Computed values

[DD-r2SCANH with spin-orbit coupling] stannite Cu2ZnGeS4 (space group I-42m): offset of the lowest direct gap above the band gap computed with DD-r²SCANH = 0.00 eV
[r2SCAN+U] Lu24Cu23GeO72 (space group P-1): D_calc = 8.79 g/cm³, energy relative to the most stable decomposition products = 75 meV/atom
[r2SCAN+U] BiFeO₆SrTi (space group P2₁): total magnetic moment per atom = 0.0 Bohr magnetons per atom
[r²SCAN] Zr3Ge (space group P42/n): enthalpy of formation = -0.6 eV atom⁻¹
[r²SCAN] Ag₂CdSe₂SnTe₂ (space group C2): ε∞ (r2SCAN) = 10.73
[r²SCAN] TiFeSb (space group F-43m), (111) surface: meta-GGA (r2SCAN) adsorption energy for *H = -1.09 eV, meta-GGA (r2SCAN) adsorption energy for *N = -2.23 eV, r2SCAN adsorption energy of H relative to that of N = 1.14 eV
[the study of a defect (r2SCAN+rVV10, against HSE06's band edges)] CuAu-ordered InGaSb2 (space group P-4m2), C on Sb's site: mid-gap defect formation energy in the most favourable chemical-potential limit = 2.43 eV
[r²SCAN] MgAuSb (space group F-43m): D_calc = 8.38 g/cm³, energy relative to the most stable decomposition products = -75 meV/atom, cohesive energy of the solid = 3.04 eV atom⁻¹, Fermi-level density of states = 0.13 per eV per atom
[HSE06] NaCl-type baria: theoretical band gap Eg = 3.3 eV; vs observed: band gap 4.2 eV (single crystal)
[r2SCAN+rVV10] InScTe₃ (space group Cmc2₁), orbitals: In Sc Te: theoretical band gap of the free-standing monolayer = 0.83 eV
[r²SCAN] Ge₂Ru (space group C2/m): incompressibility = 158 GPa
[r²SCAN] Ti4Fe (space group I4/m): shear modulus = 48 GPa, Young's modulus = 126 GPa
[HSE06] BeLiSb (space group P6₃mc): theoretical direct band gap = 1.77 eV, theoretical Eg (with SOC) = 1.13 eV
[HSE06] AlMgNO (space group R3m): theoretical direct band gap = 4.52 eV
[r²SCAN] InGeSe3 (space group R-3), (0001) surface: surface energy σ = 0.0 J m⁻²
[PBEsol] SrZrO3 (space group Pnma): volume per atom = 14 Å3/atom; vs observed: volume 13.79 Å³/atom (diffraction)